Ge3Br2I4 (P-3m1, No. 164) by LDA => formation energy -0.74 eV per atom
MgGeO3 (P4mm, No. 99) by GLLB-SC => calculated band gap 3.38 eV; vs experimental value: MgGeO3 (Pbca): optical gap 5.68 eV (polycrystal, 295 K, diffuse reflectance)
Ca2MnCoO6 (P4/mmm) by PBEsol => volume 10.2 Å³ per atom
Hf3CN2 (C2/m), C2/m order with 44% unlike pairs by LDA => formation energy -2.02 eV per atom
Au3In4Sn2 (P3m1, No. 156) by PET-OMat-S (machine-learned potential) => volume 25.3 Å³ per atom
GdMn2GeC (Cmcm, No. 63) by PBE+U => lattice constant a 3.788 Å, lattice constant b 10.74 Å, lattice constant c 7.184 Å
ordered In0.5Ga0.5S (P-6m2, No. 187) by optB88-vdW => elastic constant C13 15.90 GPa, elastic constant C33 43.96 GPa, elastic constant C44 13.59 GPa, Poisson's ratio (Hill average) 0.258
SbGaN2 (P3m1, No. 156) by HSEsol => calculated band gap 0.62 eV
Pt2Zn3 (P63/mmc, No. 194) by PET-OMat-S (machine-learned potential) (remark: without LO-TO splitting) => highest zone-center phonon 184 cm⁻¹
ordered Mg0.5Zn0.5Te0.25Se0.75 (Fmm2, No. 42), -0.75% (001) biaxial strain by HSE06@PBE => calculated band gap 2.39 eV
FePt2Pd (P4/mmm, No. 123) by LDA (remark: not the ground state) => density of states within about 0.2 eV of the Fermi level 1.237 states/eV per atom, mean Fermi velocity 2.823 10⁵ m/s, spin polarisation near the Fermi level -41.03 %, largest spin moment on one atom 3.203 μB
ordered Co2In0.5Al0.5B2 (Cmmm, No. 65) by PET-OMat-S (machine-learned potential) => bulk modulus 190 GPa
SnSi5 (Imm2, No. 44), pressure: 0.5 GPa by GFN1-xTB (tight binding) => lowest optical phonon at the zone centre (negative if imaginary) 72.13 cm⁻¹
TaTi2MoCN3 (P3m1), on the lattice of TaMoW2CN3 by HSE03 => magnetic moment 0.22 μB per atom
Ge15Si (P3m1), +2.4% biaxial strain in the (0001) plane by GFN1-xTB (tight binding) => calculated band gap 0.00 eV
GeTi2O6 (C2, No. 5) by HSE06 => calculated smallest direct gap 5.362 eV
Te-I by PET-OMat-S (machine-learned potential) (remark: without LO-TO splitting) => highest zone-center phonon 132 cm⁻¹; vs experimental value: highest zone-centre phonon 141 cm⁻¹ (Raman at room temperature)
La2ScAlO6 (P4/mmm, No. 123), pressure: 3 GPa by PBEsol => lattice constant a 3.907 Å, lattice constant c 7.688 Å, density 6.308 g/cm³, mean distance to the nearest neighbour 2.059 Å, shortest distance from La to its first shell of neighbours 2.699 Å, longest distance from La to its first shell of neighbours 2.782 Å
matlockite-type BiOBr by LDA => mean electronic relative permittivity 6.985, long-wavelength refractive index (mean over directions) 2.643, birefringence (extraordinary less ordinary index) -0.388; vs experimental value: BiOBr (layered BiOBr, P4/nmm): refractive index 2.2 (nanostructure, at 1550 nm, in the basal plane, spectral ellipsometry)
MoSn2S6 (C2/m), -3.6% biaxial strain in the (001) plane by LDA => density of states within about 0.2 eV of the Fermi level 0.520 states/eV per atom
Zr2MoHfSi4 (Pm, No. 6) by PET-OMat-S (machine-learned potential) => shear modulus (Hill average) 91.38 GPa, Young's modulus (Hill average) 228.8 GPa, Poisson's ratio (Hill average) 0.252, longitudinal speed of sound in a polycrystal 6.227 km/s, transverse speed of sound in a polycrystal 3.587 km/s, elastic Debye temperature 464.5 K
CdSnO2 (P4mm, No. 99) by PBE+D3 => hole mass (harmonic mean over directions) 0.759 m_e
PtSn4 (Ccce, No. 68) by MACE-MPA-0 (machine-learned potential) => formation energy -0.29 eV per atom
Mg2Cd4ZnSe7 (R3m, No. 160), uniaxial strain ∥ [0001]: +2% by PET-OMAD-S (machine-learned potential) => volume 26.9 Å³ per atom